{"formula": "PdCuSn₆", "sg": "R3̄, #148", "xc": "LDA", "density of states within about 0.2 eV of the Fermi level [states/eV per atom]": 0.425}
{"formula": "ordered Na₀.₅Li₀.₅NbTe₂", "sg": "P3̄m1, #164", "xc": "PET-OMat-S (machine-learned potential)", "volume [Å³ per atom]": 24.6}
{"formula": "Ti₂Pt₃Ni₃", "sg": "Pmmm, #47", "case": "+1% [010] uniaxial strain, lateral dimensions fixed", "xc": "r2SCAN", "energy relative to the unstrained cell [meV/atom]": 1.277, "uniaxial stress, positive in tension [GPa]": 3.545}
{"formula": "ordered InGaS₀.₅Se₂.₅", "sg": "P3̄m1, #164", "xc": "HSE12", "remark": "doubtful", "theoretical smallest direct gap [eV]": 0.943}
{"formula": "PTlF₆", "sg": "R3̄, #148", "xc": "optB88-vdW", "remark": "doubtful: it includes the strain energy of another functional's geometry", "formation energy [eV per atom]": -2.43}
{"formula": "ordered Cs₀.₅K₀.₅NaTe", "sg": "Pmma, #51", "xc": "HSE06", "remark": "doubtful: it includes the strain energy of another functional's geometry", "energy relative to the P4mm order [meV/atom]": -1.759}
{"formula": "V6AlSn", "sg": "R-3", "xc": "HSEsol", "density of states within about 0.4 eV of the Fermi level [states/eV per atom]": 1.080}
{"formula": "HfTeSe₄", "sg": "C2/m, #12", "xc": "r2SCAN+D3(BJ)", "hole mass (harmonic mean over directions) [m_e]": 0.184, "shear modulus (Hill average) [GPa]": 21.65, "Young's modulus (Hill average) [GPa]": 52.97, "Poisson's ratio (Hill average)": 0.223}
{"formula": "SrW2O6", "sg": "C2/m", "xc": "HSEsol", "theoretical smallest direct gap [eV]": 2.501}
{"formula": "Pt₅Al₆", "sg": "Immm, #71", "xc": "r2SCAN", "density [g/cm³]": 11.37, "mean distance to the nearest neighbour [Å]": 2.573, "lattice constant a [Å]": 4.208, "lattice constant b [Å]": 6.260, "lattice constant c [Å]": 12.61, "mean distance from the Pt site to its first shell of neighbours [Å]": 2.785}
{"formula": "CrTa4NbGe6", "sg": "P2/m", "xc": "r2SCAN+rVV10", "formation energy [eV per atom]": 0.04}
{"formula": "BaZrPbO5", "sg": "C2/c", "case": "+1% biaxial strain in the (100) plane", "xc": "LAK", "theoretical smallest direct gap [eV]": 1.745}
{"formula": "C₁₄H₁₄N₄O₆", "sg": "P1̄, #2", "case": "P = 0.5 GPa", "xc": "r2SCAN+D3(BJ)", "volume [Å³ per atom]": 8.4, "experiment": "C14H14N4O6 (P-1) at ambient pressure: volume = 9.58 Å³/atom (150 K, diffraction)"}
{"formula": "SbSe₂", "sg": "C2/m, #12", "xc": "rVV10", "volume [Å³ per atom]": 28.6}
{"formula": "HfWCSi", "sg": "R3m, #160", "xc": "PBEsol", "volume [Å³ per atom]": 14.0}
{"formula": "SeOF₂", "sg": "Pca2₁, #29", "xc": "HSE06+D3", "lattice constant a [Å]": 5.564, "lattice constant b [Å]": 7.569, "lattice constant c [Å]": 6.254, "density [g/cm³]": 3.353, "mean distance to the nearest neighbour [Å]": 1.672, "experiment": "a = 5.65, b = 7.46, c = 6.24 Å (diffraction, on the paper's own axes)"}
{"formula": "ordered Ta₀.₅Nb₁.₅CoSi₂", "sg": "Cm, #8", "xc": "GAM", "density of states within about 0.2 eV of the Fermi level [states/eV per atom]": 0.631}
{"formula": "Ni3Sn-type Ni₃In", "case": "P = 16 GPa", "xc": "HSE06", "theoretical band gap [eV]": 0.00, "experiment": "Ni3In (P63/mmc) at ambient pressure: band gap = 0 eV (a metal, no gap)"}
{"formula": "SrTlO₆Br", "sg": "P312, #149", "xc": "optB88-vdW", "remark": "without LO-TO splitting", "highest zone-center phonon frequency [cm⁻¹]": 565}
{"formula": "CoFeBi₂O₈", "sg": "Cmmm, #65", "case": "P = 1.5 GPa", "xc": "TM", "density of states within about 0.4 eV of the Fermi level [states/eV per atom]": 0.220, "spin polarisation near the Fermi level [%]": -19.62, "largest spin moment on one atom [μB]": 2.017}
{"formula": "C₃₄H₂₄Se₂", "sg": "C2/c, #15", "xc": "MACE-MPA-0+D3(BJ) (machine-learned potential)", "remark": "doubtful: it relaxed to a cell whose proportions differ from the given one's by over 8%", "bulk modulus [GPa]": 14}
{"formula": "Cr₄Al", "sg": "I4/m, #87", "xc": "HSE06", "remark": "without LO-TO splitting", "highest zone-center phonon frequency [cm⁻¹]": 413}
{"formula": "CdPt2Al", "sg": "P4/mmm", "xc": "r2SCAN", "elastic Debye temperature [K]": 258.1}
{"formula": "NbMoS₂Se₂", "sg": "R3m, #160", "xc": "r2SCAN+D3(BJ)", "formation energy [eV per atom]": -1.00}
{"formula": "Hf₃GeN", "sg": "Cmcm, #63", "xc": "r2SCAN", "theoretical band gap [eV]": 0.00}
{"formula": "YRu₂GeP", "sg": "I4mm, #107", "xc": "PBEsol", "density of states within about 0.2 eV of the Fermi level [states/eV per atom]": 0.350}
{"formula": "SrAu₃Ni₂", "sg": "P6/mmm, #191", "xc": "PBEsol+SOC", "density of states within about 0.2 eV of the Fermi level [states/eV per atom]": 0.648, "largest spin moment on one atom [μB]": 0.113, "largest orbital moment on one atom, in size [μB]": 0.004}
{"formula": "NbSi", "sg": "Amm2", "xc": "LDA", "remark": "doubtful: it includes the strain energy of another functional's geometry", "energy relative to the Cmmm structure [meV/atom]": -21.25}
{"formula": "NaLiAgF₆", "sg": "P3̄1c, #163", "xc": "OFR2", "volume [Å³ per atom]": 12.5}
{"formula": "K₂CP₂", "sg": "C2/m, #12", "xc": "r2SCAN", "formation energy [eV per atom]": -0.28}
{"formula": "V₇Si", "sg": "I4/mmm, #139", "xc": "PBEsol", "density of states within about 0.2 eV of the Fermi level [states/eV per atom]": 1.358}
{"formula": "HfTa2CrC3", "sg": "R3m", "xc": "MS0", "remark": "doubtful: it includes the strain energy of another functional's geometry", "formation energy [eV per atom]": -0.41}